Calculated properties

As measured, unstrained In0.75Ga0.25As (alloy, F-43m) has a band gap of 0.57 eV (13 K, photoluminescence). According to GGA-PBE, luzonite-type In0.75Ga0.25As (P-43m, #215) (biaxial ε_∥ = -1.5%, (001) plane) has a calculated energy gap of 0.00 eV.
According to HSE06 hybrid DFT, GaIn2O6Y (R3, #146) (uniaxial [1-100] strain of +1%) has a calculated minimum direct energy gap of 3.631 eV.
At the GGA-PBE level, Fe3Mo3Sn2 (Amm2, #38) (uniaxial [001] strain of -2.4%) shows a net spin moment of 0.90 μ_B/atom.
According to GGA-PBEsol, GaLa2O6Ru (P4/mmm, #123) (under 3 GPa) has a DOS near E_F (about ±0.2 eV) of 0.344 states/eV per atom, a spin polarization ratio near the Fermi energy of -10.43 % and a largest local magnetic moment (spin contribution) of 0.265 μ_B.
According to EAM (force field), Co4Fe5Ni (P4/mmm, #123) (under biaxial strain of +1% in the (001) plane, other dimensions fixed) has an E_strain of 2.534 meV per atom and a ⟨σ_∥⟩ (tension positive) of 3.495 GPa.
According to PET-OMat-S (machine-learned potential), Co7Fe2Pd (P3m1, #156) has a mean atomic volume of 11.5 A^3/atom.
According to DFT-LDA, LaLuO6Y2 (Pm, #6) has a calculated minimum direct energy gap of 3.909 eV.
According to GGA-PBE, BrCo2N (P3m1, #156) (lattice fixed to that of Co2NCl) (remark: doubtful) has a net spin moment of 0.25 μ_B/atom.
According to mBJ, α-BiB3O6 (C2) has an effective mass of electrons of 1.25 m₀.
When unstrained CdF2 (Fm-3m) is measured, the band gap is 7.8 eV (an indirect gap, at an unstated temperature). At the GW (G0W0 from PBE) level, fluorite cadmium difluoride (biaxial ε_∥ = +1%, (111) plane) shows a calculated energy gap of 5.27 eV.
At the MACE-MPA-0 (machine-learned potential) level, ZnSiN2 (P-6m2) (remark: doubtful: it includes the strain energy of another functional's geometry) shows an enthalpy of formation of 0.31 eV/atom.
According to DFT-LDA, WAsBr (P-6m2) has a DOS near E_F (about ±0.2 eV) of 0.758 states/eV per atom.